DFT results

According to DFT-PBEsol, C15 LuNi$_2$ has an electron-phonon coupling constant λ of 0.196 and an electrons' mean free path at 300 K of 7.440 nm.

According to SCAN, InAl2As3 (I-4m2) has a mean electron mass of 0.09 m_e.

At the WC level, L12 ScAl$_3$ (#221) shows a density of states within about 0.2 eV of the Fermi level of 0.323 states/eV per atom.

At the DFT (LDA) level, TiNbAl$_2$ (#119) shows a density of states within about 0.2 eV of the Fermi level of 0.683 states/eV per atom and a mean Fermi velocity of 3.248 10⁵ m/s.

At the CHGNet 0.3.0 (machine-learned potential) level, rocksalt TaC (#225) (at 4 GPa) (remark: without LO-TO splitting) shows a top optical phonon of 214 cm-1.

According to DFT-PBE, CaZn$_2$P$_2$ (#164) has a mean electron mass of 0.33 m_e.

According to DFT-PBEsol, cubic ZnTe (at 0.5 GPa) has a bulk modulus of 53 GPa. When ZnTe (cubic ZnS type, F-43m) at ambient pressure is measured, the bulk modulus is 51 GPa (mean cation polyhedral modulus, equals crystal's by symmetry).

At the WC level, rocksalt CaO (at 5 GPa) shows a theoretical smallest direct gap of 3.885 eV. Experimentally, CaO (Fm-3m) at ambient pressure has a smallest direct gap of 7.08 eV (assigned to Γ though others put the least direct gap at X, at an unstated temperature).

According to SCAN, ZnO (F-43m) has a theoretical smallest direct gap of 1.056 eV. As measured, ZnO (F-43m) has a band gap of 3.27 eV (zinc blende).

At the DFT-PBEsol level, BeTe (F-43m) (-1.6% biaxial strain in the (001) plane) shows a longitudinal speed of sound in a polycrystal of 4.827 km/s, a transverse speed of sound in a polycrystal of 2.836 km/s and an elastic Debye temperature of 336.0 K.

According to PET-OMAD-S (machine-learned potential), rocksalt CsF has a volume of 26 Å³/atom. Experiment gives it a volume of 27.11 Å³/atom (diffraction).

At the HSE06@PBE level, rocksalt NaBr shows a theoretical band gap of 5.3 eV. In the lab, it shows a band gap of 7.5 eV (rock-salt, approximate).